Simulation summary

InGeTe3 [P-31m] by Boltzmann equation in the hybrid HSE06+D3 (remark: relaxed again to a c axis 8% shorter than its try's) -> HSE06 Boltzmann-transport lattice thermal conductivity anisotropy (highest/lowest direction) at 300 K 2.17, off-diagonal fraction κOD/κL at 300 K from phonon Boltzmann transport at the HSE06 level 7.32 %, mean ratio of phonon linewidth to phonon frequency at 300 K from the Boltzmann equation with HSE06 force constants 3.09 %, smallest eigenvalue of κ_lat (HSE06, phonon BTE, T = 300 K) 0.92 W/m·K, Tr(κph)/3 at 300 K at the HSE06 level 1.64 W/m·K [experiment: InGeTe3 (R-3): thermal conductivity = 0.75 W/(m K) (polycrystal, 95% dense, 295 K, laser flash)]
BaNi2(AsO4)2 [R-3] by Boltzmann equation in the hybrid HSE06 (remark: without scattering by spins) -> HSE06 Boltzmann-transport lattice thermal conductivity anisotropy (highest/lowest direction) at 300 K 2.29, smallest eigenvalue of κ_lat (HSE06, phonon BTE, T = 300 K) 1.21 W/m·K, Tr(κph)/3 at 300 K at the HSE06 level 2.3 W/m·K
monoclinic double perovskite Lu₂NiMnO₆ by Boltzmann equation in the hybrid HSE06 (remark: without scattering by spins) -> HSE06 Boltzmann-transport lattice thermal conductivity anisotropy (highest/lowest direction) at 300 K 1.15, smallest eigenvalue of κ_lat (HSE06, phonon BTE, T = 300 K) 5.53 W/m·K, Tr(κph)/3 at 300 K at the HSE06 level 6.02 W/m·K
AgIn₂SbTe₂ [I4̄m2] by Boltzmann equation in the hybrid HSE06 -> HSE06 Boltzmann-transport lattice thermal conductivity anisotropy (highest/lowest direction) at 300 K 1.68, smallest eigenvalue of κ_lat (HSE06, phonon BTE, T = 300 K) 2.14 W/m·K, mean ratio of phonon linewidth to phonon frequency at 300 K from the Boltzmann equation with HSE06 force constants 2.98 %, Tr(κph)/3 at 300 K at the HSE06 level 3.11 W/m·K
Cu₂CoSiO₅ [C2/m] by Boltzmann equation in the hybrid HSE06 (remark: without scattering by spins) -> HSE06 Boltzmann-transport lattice thermal conductivity anisotropy (highest/lowest direction) at 300 K 2.52, smallest eigenvalue of κ_lat (HSE06, phonon BTE, T = 300 K) 1.78 W/m·K, average κL at 300 K (HSE06, BTE) 3.03 W/m·K, orientation-averaged phonon thermal conductivity at 300 K for a crystallite size of 50 nm, calculated with the HSE06 hybrid functional 1.9 W/m·K
Gd₄Te₇ [P4̄m2] by Boltzmann equation in the hybrid HSE06 (remark: without scattering by electrons or spins, k-mesh untested; metallic, and in good metals electrons carry most of the heat; the lattice part leaves out scattering by electrons, so may be too high) -> HSE06 Boltzmann-transport lattice thermal conductivity anisotropy (highest/lowest direction) at 300 K 1.78, smallest eigenvalue of κ_lat (HSE06, phonon BTE, T = 300 K) 0.81 W/m·K, average κL at 300 K (HSE06, BTE) 1.23 W/m·K, orientation-averaged phonon thermal conductivity at 300 K for a crystallite size of 50 nm, calculated with the HSE06 hybrid functional 1.1 W/m·K
Sr3IrO6 [P21/c] by Boltzmann equation in the hybrid HSE06 (remark: without scattering by spins) -> HSE06 Boltzmann-transport lattice thermal conductivity anisotropy (highest/lowest direction) at 300 K 1.19, smallest eigenvalue of κ_lat (HSE06, phonon BTE, T = 300 K) 1.79 W/m·K, Tr(κph)/3 at 300 K at the HSE06 level 1.95 W/m·K
RbCuMnS₂ [I4̄m2] by Boltzmann equation in the hybrid HSE06 (remark: without scattering by spins) -> HSE06 Boltzmann-transport lattice thermal conductivity anisotropy (highest/lowest direction) at 300 K 2.04, smallest eigenvalue of κ_lat (HSE06, phonon BTE, T = 300 K) 0.89 W/m·K, Tr(κph)/3 at 300 K at the HSE06 level 1.5 W/m·K
CuMg5O6 [C2/m] by Boltzmann equation in the hybrid HSE06 (remark: without scattering by spins) -> HSE06 Boltzmann-transport lattice thermal conductivity anisotropy (highest/lowest direction) at 300 K 1.21, smallest eigenvalue of κ_lat (HSE06, phonon BTE, T = 300 K) 12.13 W/m·K, Tr(κph)/3 at 300 K at the HSE06 level 13.8 W/m·K
CoGa2O4 [Fd-3m] by Boltzmann equation in the hybrid HSE06 (remark: without scattering by spins) -> HSE06 Boltzmann-transport lattice thermal conductivity anisotropy (highest/lowest direction) at 300 K 1.00, smallest eigenvalue of κ_lat (HSE06, phonon BTE, T = 300 K) 24.71 W/m·K, Tr(κph)/3 at 300 K at the HSE06 level 24.71 W/m·K [experiment: thermal conductivity = 13.4 W/(m K) (spinel, single crystal, 298 K)]
Ho2GeCl2 [P-3m1] by Boltzmann equation in the hybrid HSE06+D3 (remark: relaxed again to a c axis 11% shorter than its try's) -> HSE06 Boltzmann-transport lattice thermal conductivity anisotropy (highest/lowest direction) at 300 K 6.82, off-diagonal fraction κOD/κL at 300 K from phonon Boltzmann transport at the HSE06 level 1.20 %, mean ratio of phonon linewidth to phonon frequency at 300 K from the Boltzmann equation with HSE06 force constants 1.00 %, smallest eigenvalue of κ_lat (HSE06, phonon BTE, T = 300 K) 1.16 W/m·K, Tr(κph)/3 at 300 K at the HSE06 level 5.68 W/m·K
Sr₅CaO₆ [C2/m] by Boltzmann equation in the hybrid HSE06 -> HSE06 Boltzmann-transport lattice thermal conductivity anisotropy (highest/lowest direction) at 300 K 1.24, smallest eigenvalue of κ_lat (HSE06, phonon BTE, T = 300 K) 5.27 W/m·K, mean ratio of phonon linewidth to phonon frequency at 300 K from the Boltzmann equation with HSE06 force constants 3.18 %, average κL at 300 K (HSE06, BTE) 5.76 W/m·K, orientation-averaged phonon thermal conductivity at 300 K for a crystallite size of 20 nm, calculated with the HSE06 hybrid functional 2.37 W/m·K
Cu₃Nb₂O₈ [P1̄] by Boltzmann equation in the hybrid HSE06 (remark: without scattering by spins) -> HSE06 Boltzmann-transport lattice thermal conductivity anisotropy (highest/lowest direction) at 300 K 2.79, smallest eigenvalue of κ_lat (HSE06, phonon BTE, T = 300 K) 3.21 W/m·K, Tr(κph)/3 at 300 K at the HSE06 level 6.59 W/m·K [experiment: thermal conductivity = 6.1 W/(m K) (polycrystal, 95% dense, 295 K, xenon flash)]
Lu₃Os₃Ga₈Sb [Pm3̄m] by Boltzmann equation in the hybrid HSE06 (remark: without scattering by electrons; metallic, and in good metals electrons carry most of the heat; the lattice part leaves out scattering by electrons, so may be too high) -> HSE06 Boltzmann-transport lattice thermal conductivity anisotropy (highest/lowest direction) at 300 K 1.00, smallest principal value of the lattice thermal conductivity tensor at 300 K (HSE06) 2.71 W/m·K, average κL at 300 K (HSE06, BTE) 2.71 W/m·K
NaTlNiF6 [P-31c] by Boltzmann equation in the hybrid HSE06 (remark: without scattering by spins) -> HSE06 Boltzmann-transport lattice thermal conductivity anisotropy (highest/lowest direction) at 300 K 2.27, smallest eigenvalue of κ_lat (HSE06, phonon BTE, T = 300 K) 0.81 W/m·K, average κL at 300 K (HSE06, BTE) 1.51 W/m·K
PbSb2O6-type strontium metaantimonate [P3̄1m] by Boltzmann equation in the hybrid HSE06 -> HSE06 Boltzmann-transport lattice thermal conductivity anisotropy (highest/lowest direction) at 300 K 2.70, smallest eigenvalue of κ_lat (HSE06, phonon BTE, T = 300 K) 5.03 W/m·K, mean relative phonon linewidth at 300 K (HSE06) 0.9 %, average κL at 300 K (HSE06, BTE) 10.75 W/m·K
Mg₅ZnO₆ [C2/m] by Boltzmann equation in the hybrid HSE06 -> HSE06 Boltzmann-transport lattice thermal conductivity anisotropy (highest/lowest direction) at 300 K 1.11, smallest eigenvalue of κ_lat (HSE06, phonon BTE, T = 300 K) 16.62 W/m·K, mean relative phonon linewidth at 300 K (HSE06) 1.3 %, average κL at 300 K (HSE06, BTE) 17.38 W/m·K
FeO (ferrous oxide) [C2/c] by Boltzmann equation in the hybrid HSE06 (remark: without scattering by spins) -> HSE06 Boltzmann-transport lattice thermal conductivity anisotropy (highest/lowest direction) at 300 K 1.54, smallest eigenvalue of κ_lat (HSE06, phonon BTE, T = 300 K) 6.09 W/m·K, average κL at 300 K (HSE06, BTE) 8.14 W/m·K, orientation-averaged phonon thermal conductivity at 300 K for a crystallite size of 20 nm, calculated with the HSE06 hybrid functional 4.42 W/m·K [experiment: FeO (wustite, Fm-3m): thermal conductivity = 10 W/(m K) (296 K)]
12R-Cs₂NaCrF₆ by Boltzmann equation in the hybrid HSE06 (remark: without scattering by spins) -> HSE06 Boltzmann-transport lattice thermal conductivity anisotropy (highest/lowest direction) at 300 K 1.13, smallest eigenvalue of κ_lat (HSE06, phonon BTE, T = 300 K) 0.84 W/m·K, Tr(κph)/3 at 300 K at the HSE06 level 0.90 W/m·K
HfNbO₄ [I4₁md] by Boltzmann equation in the hybrid HSE06 (remark: without scattering by spins) -> HSE06 Boltzmann-transport lattice thermal conductivity anisotropy (highest/lowest direction) at 300 K 1.15, smallest eigenvalue of κ_lat (HSE06, phonon BTE, T = 300 K) 10.40 W/m·K, average κL at 300 K (HSE06, BTE) 10.90 W/m·K, orientation-averaged phonon thermal conductivity at 300 K for a crystallite size of 50 nm, calculated with the HSE06 hybrid functional 6.1 W/m·K
Ba₂Cu₂CoO₂S₂ [I4/mmm] by Boltzmann equation in the hybrid HSE06 (remark: without scattering by spins) -> HSE06 Boltzmann-transport lattice thermal conductivity anisotropy (highest/lowest direction) at 300 K 2.21, smallest eigenvalue of κ_lat (HSE06, phonon BTE, T = 300 K) 1.22 W/m·K, Tr(κph)/3 at 300 K at the HSE06 level 2.21 W/m·K
BiMoO₄ [Cmcm] by Boltzmann equation in the hybrid HSE06 (remark: without scattering by electrons; metallic, and in good metals electrons carry most of the heat; the lattice part leaves out scattering by electrons, so may be too high) -> HSE06 Boltzmann-transport lattice thermal conductivity anisotropy (highest/lowest direction) at 300 K 2.84, smallest eigenvalue of κ_lat (HSE06, phonon BTE, T = 300 K) 1.78 W/m·K, Tr(κph)/3 at 300 K at the HSE06 level 3.27 W/m·K
La₂InTe [Cmcm] by Boltzmann equation in the hybrid HSE06 (remark: without scattering by electrons; metallic, and in good metals electrons carry most of the heat; the lattice part leaves out scattering by electrons, so may be too high) -> HSE06 Boltzmann-transport lattice thermal conductivity anisotropy (highest/lowest direction) at 300 K 3.00, smallest eigenvalue of κ_lat (HSE06, phonon BTE, T = 300 K) 2.95 W/m·K, Tr(κph)/3 at 300 K at the HSE06 level 6.72 W/m·K
Ba2MnTeO6 [Fm-3m] by Boltzmann equation in the hybrid HSE06 (remark: without scattering by spins) -> HSE06 Boltzmann-transport lattice thermal conductivity anisotropy (highest/lowest direction) at 300 K 1.00, smallest eigenvalue of κ_lat (HSE06, phonon BTE, T = 300 K) 5.05 W/m·K, average κL at 300 K (HSE06, BTE) 5.05 W/m·K
CuFeO₃ [R3̄] by Boltzmann equation in the hybrid HSE06 (remark: without scattering by spins) -> HSE06 Boltzmann-transport lattice thermal conductivity anisotropy (highest/lowest direction) at 300 K 1.02, smallest eigenvalue of κ_lat (HSE06, phonon BTE, T = 300 K) 14.70 W/m·K, average κL at 300 K (HSE06, BTE) 14.81 W/m·K
AuCrSe₂ [R3̄m] by Boltzmann equation in the hybrid HSE06 (remark: without scattering by spins) -> HSE06 Boltzmann-transport lattice thermal conductivity anisotropy (highest/lowest direction) at 300 K 1.60, smallest eigenvalue of κ_lat (HSE06, phonon BTE, T = 300 K) 10.85 W/m·K, Tr(κph)/3 at 300 K at the HSE06 level 13.01 W/m·K
Bi₂Sn₂Te₅ [P3̄m1] by Boltzmann equation in the hybrid HSE06+D3 (remark: relaxed again to a volume 9% smaller than its try's) -> HSE06 Boltzmann-transport lattice thermal conductivity anisotropy (highest/lowest direction) at 300 K 1.46, off-diagonal fraction κOD/κL at 300 K from phonon Boltzmann transport at the HSE06 level 11.54 %, mean ratio of phonon linewidth to phonon frequency at 300 K from the Boltzmann equation with HSE06 force constants 2.00 %, smallest eigenvalue of κ_lat (HSE06, phonon BTE, T = 300 K) 1.52 W/m·K, Tr(κph)/3 at 300 K at the HSE06 level 2 W/m·K
Ga₂VO₄ [Imma] by Boltzmann equation in the hybrid HSE06 (remark: without scattering by spins) -> HSE06 Boltzmann-transport lattice thermal conductivity anisotropy (highest/lowest direction) at 300 K 1.06, smallest eigenvalue of κ_lat (HSE06, phonon BTE, T = 300 K) 24.74 W/m·K, Tr(κph)/3 at 300 K at the HSE06 level 25.26 W/m·K
spinel ZFO by Boltzmann equation in the hybrid HSE06 (remark: without scattering by spins) -> HSE06 Boltzmann-transport lattice thermal conductivity anisotropy (highest/lowest direction) at 300 K 1.00, smallest eigenvalue of κ_lat (HSE06, phonon BTE, T = 300 K) 17.49 W/m·K, average κL at 300 K (HSE06, BTE) 17.49 W/m·K, orientation-averaged phonon thermal conductivity at 300 K for a crystallite size of 20 nm, calculated with the HSE06 hybrid functional 4.1 W/m·K [experiment: thermal conductivity = 6.28 W/(m K) (normal spinel, 298 K, approximate value)]
Li₃CrV₂O₆ [C2/m] by Boltzmann equation in the hybrid HSE06 (remark: without scattering by spins) -> HSE06 Boltzmann-transport lattice thermal conductivity anisotropy (highest/lowest direction) at 300 K 2.57, smallest eigenvalue of κ_lat (HSE06, phonon BTE, T = 300 K) 5.22 W/m·K, Tr(κph)/3 at 300 K at the HSE06 level 9.75 W/m·K
BeCdGe₂As₄ [I4̄2m] by Boltzmann equation in the hybrid HSE06 (remark: k-mesh untested) -> HSE06 Boltzmann-transport lattice thermal conductivity anisotropy (highest/lowest direction) at 300 K 1.42, smallest eigenvalue of κ_lat (HSE06, phonon BTE, T = 300 K) 13.53 W/m·K, Tr(κph)/3 at 300 K at the HSE06 level 17.3 W/m·K
Zr3PdC [Cmcm] by Boltzmann equation in the hybrid HSE06 (remark: without scattering by electrons; metallic, and in good metals electrons carry most of the heat; the lattice part leaves out scattering by electrons, so may be too high) -> HSE06 Boltzmann-transport lattice thermal conductivity anisotropy (highest/lowest direction) at 300 K 2.35, smallest eigenvalue of κ_lat (HSE06, phonon BTE, T = 300 K) 4.36 W/m·K, Tr(κph)/3 at 300 K at the HSE06 level 7.5 W/m·K